Calculated properties

[r2SCAN] rutile VO₂(001) surface (P4₂/mnm, #136), d_slab = 4.3 Å: ionization potential (IP) = 5.36 eV
[MACE-MPA-0 (machine-learned potential)] AuIn₄ (Ccce, #68): min. optical phonon freq. at Γ (imag. as negative) = 32.29 cm-1
[r2SCAN] Nb₄CoSi (P4/mcc, #124): calculated E_gap = 0.00 eV [expt.: band gap 0 eV (a metal, no gap)]
[LDA] CdMgAl₄O₈ (F-43m, #216) (remark: doubtful): hole effective mass (harmonic mean over directions) = 1.103 m0